Measurements on O6V2W (P42/mnm) find a volume of 10.55 Å³/atom (diffraction). r2SCAN+U predicts that inverse trirutile O6V2W has a volume of 10.7 Å³ per atom.
DFT-r2SCAN predicts that Ba2Be2O6Sn in R-3m has a volume of 13.2 Å³ per atom.
Experimentally, NbC (Fm-3m) has a volume of 11.16 Å³/atom (diffraction). DFT-r2SCAN gives NbC (niobium carbide) in P63/mmc a volume of 11.2 Å³ per atom.
Experiment gives NiTa2 (I4/mcm) a volume of 15.55 Å³/atom (diffraction). DFT-PBE gives NiTa2 in I4/mmm a volume of 16.0 Å³ per atom.
DFT-r2SCAN gives Ge4O7Se4Sr3 in Cm a volume of 21.8 Å³ per atom.
Measurements on KMgSb (P4/nmm) find a volume of 31.65 Å³/atom (diffraction). HSEsol predicts that KMgSb in P4/nmm has a volume of 31.1 Å³ per atom.
DFT-r2SCAN predicts that LiNbSe2 in P31m has a volume of 19.0 Å³ per atom.
Experiment gives FeTiO3 (R-3) a volume of 10.53 Å³/atom (diffraction). r2SCAN+U predicts that FeTiO3 (iron(II) titanate) in Cc has a volume of 10.5 Å³ per atom.
As measured, AgSbS2 (C2/c) has a volume of 23.17 Å³/atom (diffraction). DFT-r2SCAN gives AgSbS2 (silver antimony sulfide) in Fd-3m a volume of 21.3 Å³ per atom.
DFT-r2SCAN gives O7Os2Sr in I4/mmm a volume of 12.2 Å³ per atom.
DFT-r2SCAN gives KSrMn2O5 in Pmc21 a volume of 12.6 Å³ per atom.
r2SCAN+U+rVV10 gives Br6CsMnV in P3m1 a volume of 34.3 Å³ per atom.